DFT results

crystal & symmetry & system & theory & result & experimental value \\
\hline
Cd$_{2}$Mg$_{3}$Se$_{6}$Zn & P1 & P1 ordered phase, 60% dissimilar pairs & GLLB-SC & hole effective mass m$_{h}$* harmonically averaged over directions 0.471 m_0 & - \\
theta-aluminum oxide & C2/m & uniaxial strain ∥ [010]: -0.8% & LDA & average volume per atom 9.2 Å^3/atom & unstrained Al2O3 (C2/m): volume 9.37 Å³/atom (diffraction) \\